Ca2NH [R-3m], (11-20) surface, 14.1 Å film
functional: HSE06 hybrid DFT
theoretical direct gap E$_{g}$,dir: 2.034 eV

In4GaAsSb4 [R3m], (11-20) surface, 4.5 Å film
functional: HSE06 hybrid DFT
theoretical direct gap E$_{g}$,dir: 1.930 eV

AgLaCaTe$_{3}$ (110) [P2$_{1}$/m], 7.7 Å thin film
functional: HSE06 hybrid DFT
theoretical direct gap E$_{g}$,dir: 1.724 eV

TiZr$_{2}$GeO$_{8}$ [Cmmm]
functional: DFT (PBEsol)
theoretical direct gap E$_{g}$,dir: 1.616 eV

hexagonal BaBr$_{2}$ (10$\bar{1}$0) [P$\bar{6}$2m], 7.3 Å thin film
functional: HSE06 hybrid DFT
theoretical direct gap E$_{g}$,dir: 5.794 eV

Y$_{4}$N$_{2}$STe$_{2}$ [C2/m]
functional: HSEsol+SOC
theoretical direct gap E$_{g}$,dir: 1.629 eV
hole eff. mass (directional harmonic avg.): 0.362 m₀

CdBaOS, (11$\bar{2}$0)-oriented slab, thickness t ≈ 8 Å (ordered-cell indices), Sr substitution at the outermost Ba sites
functional: DFT (PBEsol)
theoretical direct gap E$_{g}$,dir: 2.088 eV

ZnCaSbH (11$\bar{2}$0) [R3m], 8.6 Å thin film
functional: HSE06 hybrid DFT
theoretical direct gap E$_{g}$,dir: 1.858 eV

HfCu$_{2}$Tl$_{2}$Se$_{4}$ [C2/m]
functional: HSE06 hybrid DFT
theoretical direct gap E$_{g}$,dir: 1.061 eV

Pb3SSeTe [C2/m]
functional: OFR2
theoretical direct gap E$_{g}$,dir: 0.548 eV

GaBaLiP$_{2}$ (100) [C2/m], 21.6 Å thin film
functional: DFT-LDA
theoretical direct gap E$_{g}$,dir: 0.428 eV

Bi$_{2}$Co$_{2}$TaSc (100) [Pmn2$_{1}$], 4.3 Å thin film
functional: r2SCAN meta-GGA
theoretical direct gap E$_{g}$,dir: 0.449 eV

HgAg$_{2}$Br$_{4}$ [I$\bar{4}$2m]
functional: HSE06 hybrid DFT
theoretical direct gap E$_{g}$,dir: 2.535 eV

CsNaMgO2 [C2/c], (001) surface, 9.7 Å film
functional: HSE06 hybrid DFT
theoretical direct gap E$_{g}$,dir: 2.709 eV

AlRbO$_{2}$ (110) [I$\bar{4}$2d], 7.9 Å thin film
functional: WC
theoretical direct gap E$_{g}$,dir: 3.024 eV

Si3Ge2Sn [Cm]
functional: HSE06 hybrid DFT
theoretical direct gap E$_{g}$,dir: 1.024 eV

ordered Mg$_{0.5}$Cd$_{0.25}$Zn$_{0.25}$O (010) [Cm], 8.3 Å thin film
functional: HSE06 hybrid DFT
theoretical direct gap E$_{g}$,dir: 3.115 eV

ordered Cd$_{0.4}$Hg$_{0.6}$S$_{0.6}$Se$_{0.4}$ (010) [Imm2], 6.3 Å thin film
functional: HSE06 hybrid DFT
theoretical direct gap E$_{g}$,dir: 1.640 eV

Sr$_{2}$SbBr (101) [I4$_{1}$/amd], 5.8 Å thin film
functional: HSE06 hybrid DFT
theoretical direct gap E$_{g}$,dir: 1.937 eV

MoCu$_{2}$Se$_{4}$ [I$\bar{4}$2m], 2D sheet, 2-layer
functional: HSE12s
theoretical direct gap E$_{g}$,dir: 2.020 eV

MgC2 [P42/mnm], (100) surface, 11.8 Å film
functional: GW (G0W0@r²SCAN)
theoretical direct gap E$_{g}$,dir: 5.247 eV

Bi$_{2}$STeI$_{2}$ [Pm], 2D sheet, 1-layer-thick film
functional: HISS+SOC
theoretical direct gap E$_{g}$,dir: 1.449 eV

ReSeTe [P-1], sheet, 2 layers
functional: HSEsol
theoretical direct gap E$_{g}$,dir: 1.742 eV

Al$_{3}$GaBAs$_{5}$ [Imm2]
functional: HSEsol
theoretical direct gap E$_{g}$,dir: 1.422 eV

LiO (001) [Pnma], 6.2 Å thin film
functional: HSE06 hybrid DFT
theoretical direct gap E$_{g}$,dir: 4.017 eV
lab value: bulk LiO (P63/mmc): optical gap 3.0 eV (powder, 295 K, UV/Vis diffuse reflectance)

ordered Sb$_{2}$SSe$_{0.5}$Te$_{1.5}$ [Cm], 2D sheet, 2-layer
functional: rVV10
theoretical direct gap E$_{g}$,dir: 0.252 eV

SrO [P63/mmc], (10-11) surface, 11.9 Å film
functional: N12-SX
theoretical direct gap E$_{g}$,dir: 3.180 eV
lab value: bulk SrO (phase not stated): smallest direct gap 5.79 eV (2 K, at X)

BiAuO$_{2}$, (001)-oriented slab, thickness t ≈ 12 Å (ordered-cell indices), As substitution at the outermost Bi sites
functional: DFT (PBEsol)
theoretical direct gap E$_{g}$,dir: 1.599 eV

MoNCl$_{3}$ [P$\bar{1}$], 2D sheet, 1-layer-thick film
functional: vdW-DF2
theoretical direct gap E$_{g}$,dir: 1.651 eV

RhSbSe$_{4}$ [C2/m], 2D sheet, 1-layer-thick film
functional: DFT-LDA
theoretical direct gap E$_{g}$,dir: 1.010 eV

ZnBaSe$_{2}$ (101) [P4$_{2}$/m], 12.8 Å thin film
functional: EV93
theoretical direct gap E$_{g}$,dir: 2.291 eV

PbLi$_{2}$O$_{3}$, (010)-oriented slab, thickness ~14 Å, Zr replacing the outermost Pb atoms
functional: HISS+SOC
theoretical direct gap E$_{g}$,dir: 2.673 eV